Computed values

Compound; Symmetry; System; expt.; Theory; Remark; Result
alpha-Ga4GeO8; C2/m; -; -; r2SCAN+rVV10; -; formation energy -2.08 eV per atom
In4 Sc3 Y1; I4/mmm; -; -; DFT (PBEsol); -; volume 22.6 Å³ per atom
Bi1 Rb1 Te2; R-3m; -; -; vdW-DF2; -; hole mass (harmonic mean over directions) 0.875 m_e
S6 Sn1 Ti2; C2/m; -; -; rVV10; -; "shear modulus (Hill average) 16.94 GPa; Young's modulus (Hill average) 44.17 GPa; Poisson's ratio (Hill average) 0.304"
Cd1 Cl6 Sr2; P-31m; at 1.5 GPa; -; PET-OMat-S+D3(BJ) (machine-learned potential); -; lowest optical phonon at the zone centre (negative if imaginary) -47.97 cm⁻¹
Co4Ni; Immm; +1.2% biaxial strain in the (100) plane; -; DFT (PBEsol); -; volume 10.6 Å³ per atom
Pb3 Se1 Te5 Zn3; P3m1; at 1.5 GPa; -; HSE06 hybrid DFT; -; calculated smallest direct gap 1.015 eV
Ag1 Au1 Cu1 S4 Sb1; P222; -; -; DFT (PBEsol); -; "density 4.833 g/cm³; mean distance to the nearest neighbour 2.436 Å; lattice constant a 5.496 Å; lattice constant c 6.358 Å; mean distance from the S site to its 4 nearest neighbours 2.495 Å"
Al1 As3 In2; P6_3mc; -; -; DFT (PBEsol); -; calculated smallest direct gap 0.200 eV
Pb2SnCdSe4; Pm; on the lattice of Pb2SnZnSe4; -; r2SCAN meta-GGA; without LO-TO splitting; highest zone-center phonon frequency 198 cm⁻¹
C1 Si3; P-4m2; +1.6% biaxial strain in the (001) plane; -; DFT (PBEsol); -; calculated band gap 0.00 eV
Cd3 Mg1 S3 Te1; Pmn2_1; on the lattice of MgHg3S3Te; -; DFT (PBEsol); without LO-TO splitting; highest zone-center phonon frequency 327 cm⁻¹
Al1 B1 Ga3 N5; R3m; -; -; DFT (PBEsol); -; hole mass (harmonic mean over directions) 0.562 m_e
Pd4 Ru2 Sc3 Zr3; I4/mmm; -0.8% biaxial strain in the (110) plane; -; DFT (PBEsol); without LO-TO splitting; highest zone-center phonon frequency 264 cm⁻¹
scheelite-type ZrSiO4; -; -; ZrSiO4 (I41/amd): formation enthalpy -2035 kJ/mol (powder, 298 K, oxide melt solution calorimetry); HSE06 hybrid DFT; doubtful: it includes the strain energy of another functional's geometry; formation energy -3.26 eV per atom
C1 Ti4; I4_1/amd; -; -; AM05; -; density of states within about 0.2 eV of the Fermi level 1.163 states/eV per atom
F6 Sc1 Y1; Fm-3m; -; -; r2SCAN meta-GGA; -; static dielectric constant 6.5
Au1 Ti1 Zn2; P4/mmm; -; -; DFT (PBEsol); -; "lowest optical phonon at the zone centre (negative if imaginary) 95.74 cm⁻¹; resistivity from phonons at 300 K (in the basal plane) 20.90 μΩ cm; resistivity from phonons at 300 K (along c) 43.96 μΩ cm; electron-phonon coupling constant λ 0.555; electrons' mean free path at 300 K 3.665 nm"
Ga2 S5 Zn2; P-3m1; -; -; DD-r2SCANH; -; calculated smallest direct gap 2.595 eV
ScN; P-6m2; -; ScN (Fm-3m): highest zone-centre phonon 340.7 cm⁻¹ (film, spectroscopic ellipsometry); DFT-LDA; without LO-TO splitting; highest zone-center phonon frequency 346 cm⁻¹
BaNa2HfSe3S; Cm; -; -; DD-RSH-CAM; -; calculated smallest direct gap 3.732 eV
Mo6 Ta1; R-3m; -; -; r2SCAN+D3(BJ); -; density of states within about 0.2 eV of the Fermi level 0.472 states/eV per atom
C2 Hf1 W2; R-3m; -; -; rVV10; doubtful: it includes the strain energy of another functional's geometry; formation energy -0.35 eV per atom
C6 Ge5 Pb3; Cm; -; -; WC; -; density of states within about 0.4 eV of the Fermi level 0.252 states/eV per atom
Al1 As4 Ga1 In2; P3m1; -; -; DFT (PBEsol); -; volume 25.4 Å³ per atom
Br2 Ca1 Sr1; R-3m; +3% uniaxial strain along [1-100]; -; vdW-DF2; -; "density of states within about 0.2 eV of the Fermi level 0.623 states/eV per atom; mean Fermi velocity 3.336 10⁵ m/s; energy relative to the unstrained cell 1.421 meV/atom; uniaxial stress, positive in tension 0.400 GPa"
K2 Pt3 Te4; Fmmm; -; -; r2SCAN meta-GGA; -; "density 7.036 g/cm³; mean distance to the nearest neighbour 2.835 Å; lattice constant a 6.614 Å; lattice constant b 12.50 Å; lattice constant c 13.40 Å; mean distance from the K site to its 15 nearest neighbours 3.895 Å"
Al1 Ca2 In3 O8; Pm; -; -; HSE06 hybrid DFT; -; mean electron effective mass 0.34 electron masses
K3BiSe4; C2/m; on the lattice of Ag3BiSe4; -; DFT (PBEsol); without LO-TO splitting; highest zone-center phonon frequency 341 cm⁻¹
Al2 Mg3 Pd4; P-3m1; -; -; PET-MAD-S 1.6 (machine-learned potential); -; "elastic constant C44 43.64 GPa; Poisson's ratio (Hill average) 0.327; longitudinal speed of sound in a polycrystal 4.962 km/s; transverse speed of sound in a polycrystal 2.514 km/s; elastic Debye temperature 337.4 K"
Mo5 Nb2 W1; I4/mmm; -; -; HSE06 hybrid DFT; -; "density of states within about 0.4 eV of the Fermi level 0.384 states/eV per atom; highest zone-centre vibration of the computed cell 283.5 cm⁻¹; energy of mixing from NbW3 and NbMo3 in the P4/mmm structure -12.99 meV/atom"
Ir1 Ni1 Rh1 Ta1; Pmmm; -; -; r2SCAN meta-GGA; -; volume 13.9 Å³ per atom